## orthorhombic SrCuO2, uniaxial [001] strain of -3.6%
r2SCAN meta-GGA results
a: 3.619 Å
unit-cell parameter b: 16.43 Å
lattice parameter c: 3.788 Å
density ρ: 5.401 g/cm^3
mean distance to the closest neighbouring atom: 2.057 Å
minimum distance from Cu to its nearest neighbors: 1.898 Å
measured: SrCuO2 (Cmcm): a = 3.57, b = 16.32, c = 3.91 Å (300 K, on the paper's own axes); unstrained SrCuO2 (Cmcm): density 5.32 g/cm³ (single crystal, X-ray density)

## Ta2VO6 in P42/mnm, +3% biaxial strain in the (001) plane
r²SCANh results
remark: not the ground state
net magnetization: 0.3 μB per atom